DFT results

Pt₇Cu₄(010) surface (#2), 9.2 Å thick by r²SCAN -> surface formation energy 2.0 J m⁻²
SiP, neutral phosphorus vacancy in a sheet, periodic cell with 64 atoms by GGA-PBEsol -> E_vac − EF 5.4 eV
Hg₃Se₂Cl₂ (#199), phosphorus on the selenium site, 1 of 8 replaced by HSE (remark: doubtful: it includes the strain energy of another functional's geometry) -> energy of substitution 1.8 eV
Hf₂ZrS₄Se₂ (#8), nanosheet, 2-layer-thick film by HISS+SOC -> computed VBM–CBM gap 1.8 eV
Li₂TeI₆ (#148), nanosheet, 2-layer-thick film by HSE06+D3 -> cleaving energy 0.1 J m⁻²
Zn25Fe2Se27 (R3m), far pair by GAM -> net spin magnetic moment per cell 8 Bohr magnetons, highest spin moment of any atom 3.351 Bohr magnetons
MnFeBr₄ (#166) by HSE -> highest spin moment of any atom 4.557 Bohr magnetons
Hf₂ZrSnSe₈ (#156) by r2SCAN+D3(BJ) -> lattice constant a 3.777 Å, cell length c 24.84 Å
fct FePt, nickel on the iron site, 1 of 16 replaced by PBEsol+DMFT -> largest paramagnetic-state d-shell local moment at long times 2.610 Bohr magnetons, max. d-shell μ_inst 2.832 Bohr magnetons
HP2-SiS₂, carbon on the sulfur site (site 3 of 6), 1 of 24 replaced by B3LYP -> computed largest energy gap near the Fermi level 3.121 eV, computed energy separation between the highest filled and lowest empty states 3.121 eV, net spin magnetic moment per cell 2 Bohr magnetons, highest spin moment of any atom 1.010 Bohr magnetons
RhAg₂Zn₅(100) surface (#139), 9.8 Å thick by LDA -> average DOS within approximately ±0.2 eV of the Fermi level 0.265 states/eV per atom
Nb₂CoNi₃ (#194), ruthenium on the cobalt site, 1 of 6 replaced by optPBE-vdW (remark: doubtful: it includes the strain energy of another functional's geometry) -> energy of substitution 0.0 eV
Ir₂Co(100) surface (#12), 14.0 Å thick by MACE-MPA-0 (machine-learned potential) -> surface formation energy 2.9 J m⁻²
IrRhCuSi (#216), neutral iridium vacancy, periodic cell with 32 atoms by OFR2 -> average DOS within approximately ±0.4 eV of the Fermi level 0.453 states/eV per atom
Sc3HfO (Cm) by r²SCAN -> density 5.787 g/cm^3, mean nearest-neighbour (NN) spacing 2.306 Å, lattice constant a 10.29 Å, lattice constant b 6.473 Å, cell length c 5.675 Å, lattice parameter β (conventional cell) 90.03 °
ScAgCuIn(110) surface (#216), 6.9 Å thick by GGA-PBEsol -> average DOS within approximately ±0.2 eV of the Fermi level 0.688 states/eV per atom
LaGaOSe₂ (#29), neutral lithium interstitial, periodic cell with 40 atoms by HSE (remark: doubtful: a missing or small moment may come from starting with too little spin, or none) -> computed largest energy gap near the Fermi level 1.692 eV, computed energy separation between the highest filled and lowest empty states 0.000 eV
BaSiP₂O₈ (#12), molybdenum on the silicon site, 1 of 4 replaced by HSE -> energy of substitution 3.1 eV
TaZn₇ (#225), indium on the zinc site (next to 12 Zn), 1 of 28 replaced by r²SCAN -> lattice constant a 7.835 Å, average nearest-neighbor distance at the 12-coordinate dopant site 2.849 Å, volume change per atom 1.635 %
RbInP (C2/m), (010) surface, 10.4 Å film by HSE -> computed minimum direct energy gap 1.098 eV
Mo₅B₃ (#69), gallium on the boron site (10-fold site), 1 of 12 replaced by GGA-PBEsol -> energy of substitution 0.7 eV
ScHfPt (Pnma), Ni substituting for Pt, 1 in 8 by r²SCAN -> energy of substitution 2.0 eV
CoCrP₂ (#26) by r²SCAN -> total magnetic moment per atom 0.3 μB per atom
Na2Ca2C3O9 (Amm2), Cl substituting for O (site 3 of 4), 2.78% Cl by r2SCAN+D3(BJ) -> net spin magnetic moment per cell 1 Bohr magnetons, highest spin moment of any atom 0.220 Bohr magnetons
MoW₂O₈ (#38) by r²SCAN -> lattice constant a 3.779 Å, lattice constant b 6.523 Å, cell length c 10.17 Å
chalcopyrite CuAlTe₂, molybdenum on the aluminum site, 1 of 8 replaced by RS-DDH -> computed largest energy gap near the Fermi level 0.850 eV, computed energy separation between the highest filled and lowest empty states 0.850 eV, net spin magnetic moment per cell 1 Bohr magnetons, highest spin moment of any atom 0.846 Bohr magnetons [measured: undoped CuAlTe2 (I-42d): band gap 2.06 eV]
AgAu₃Hg₄S₄ (#2) by GGA-PBEsol -> hole effective mass (harmonic mean over directions) 0.233 m_0, polycrystalline shear modulus in the Voigt-Reuss-Hill approximation 5.32 GPa, isotropic Young's modulus in the Voigt–Reuss–Hill (VRH) scheme 15.15 GPa, frequency of the highest optical mode at Γ in the computed cell 344.6 1/cm, Voigt-Reuss-Hill Poisson ratio ν_VRH 0.424, vL (polycrystal) 2.056 km/s
NiAs-type TiSe (#194), tellurium on the selenium site, 1 of 18 replaced by r²SCAN -> energy of substitution 1.3 eV
LaIr₃Pt₂ (#191), barium on the lanthanum site, 1 of 6 replaced by r²SCAN -> lattice constant a 5.384 Å, cell length c 4.342 Å, average nearest-neighbor distance at the 18-coordinate dopant site 3.373 Å, volume change per atom 0.602 %
HfZr₂S₂Se₄ (#8) by HSE12s -> computed VBM–CBM gap 1.2 eV
V₃SiGe₅ (#5) by r²SCAN -> formation enthalpy -0.2 eV atom⁻¹
PbRuTeO₆(11-20) surface (#149), 10.5 Å thick by GGA-PBEsol -> highest spin moment of any atom 1.104 Bohr magnetons